Simulation summary

Compound, Space group, Case, experiment, Method, Remark, WF [eV]
ordered Hf0.5Zr0.5C(11-20) surface, P-6m2, 5.0 Å thick layer, -, PW91, -, 2.98
BaSi2(11-20) surface, P6/mmm, 16.4 Å thick layer, -, r²SCAN, -, 3.08
NbCu(11-20) surface, P6_3/mmc, 6.0 Å thick layer, -, GGA-PBE, -, 3.94
TiNbAlC(11-20) surface, P-3m1, 6.1 Å thick layer, -, r²SCAN, -, 3.36
AlCu, P4/mmm, "(110) surface, 3.9 Å film", -, GGA-PBE, -, 4.32
Cs2Rb(010) surface, Fmmm, 11.3 Å thick layer, -, GGA-PBE, -, 2.09
OsGa3(001) surface, P4_2/mnm, 13.5 Å thick layer, -, vdW-DF2, -, 4.65
2H graphite (C), -, "nanosheet, 4-layer", "C (monolayer graphene, P63/mmc): work function 4.52 eV (monolayer, scanning Kelvin probe force microscopy)", rev-vdW-DF2, doubtful, 4.49
δ′-Ti2N, I41/amd, "(110) surface, 5.9 Å film", -, vdW-DF-cx, -, 3.42
NbSSe, P3m1, "nanosheet, 4-layer", -, GGA-PBE, doubtful, 4.91
Ni3Bi4(001) surface, C2/m, 5.5 Å thick layer, -, GGA-PBE, -, 3.88
CuAl4, Immm, "(010) surface, 7.7 Å film", -, GGA-PBEsol, -, 4.51
InS(010) surface, Pnnm, 21.4 Å thick layer, -, HSE, -, 4.61
PdNiGe2, Pmn21, "(100) surface, 7.0 Å film", -, GGA-PBE, -, 4.51
Ca2Pd2Ge(100) surface, Fdd2, 4.9 Å thick layer, -, GGA-PBEsol, -, 3.42
ordered W0.5Mo0.5Si2(110) surface, Cmme, 7.8 Å thick layer, -, GGA-PBEsol, -, 4.87
GeSb2Te4(10-11) surface, R-3m, 7.3 Å thick layer, -, PBE+rVV10L, -, 4.54
hexagonal Pd2Ge(10-10) surface, P-62m, 17.4 Å thick layer, -, GGA-PBE, -, 4.45
Hf2PbSi(100) surface, Pmn2_1, 4.0 Å thick layer, -, GGA-PBE, -, 4.26
L12 Fe3Pt, Pm-3m, "(111) surface, 8.6 Å film", -, r²SCAN, -, 4.93
PdNiSi2(110) surface, P2_1/m, 8.6 Å thick layer, -, GGA-PBE, -, 4.57
TaNbN(100) surface, P4/nmm, 7.8 Å thick layer, -, PBE+rVV10L, -, 3.78
InGa4As3Sb2(010) surface, Imm2, 6.4 Å thick layer, -, GGA-PBE, -, 4.47
Ga3Te2Se, -, "Bi substituting for Se (site 1 of 2) in a sheet, 25% Bi", -, DFT-LDA, doubtful, 5.03